Simulation summary

TiNb3CN3 (R3m) by r2SCAN+SOC (remark: doubtful: it includes the strain energy of another functional's geometry) -> E_f -1.24 eV per atom
MgZnIn4O8 (R3m) by MACE-MPA-0 (machine-learned potential) -> E_f -1.85 eV per atom
beta-TaNO by vdW-DF-cx -> E_f -2.11 eV per atom
orthorhombic PtSi (Pnma) by r2SCAN+rVV10+SOC -> E_f -0.66 eV per atom [measured: formation enthalpy -120 kJ/mol, or -0.62 eV/atom (298.15 K)]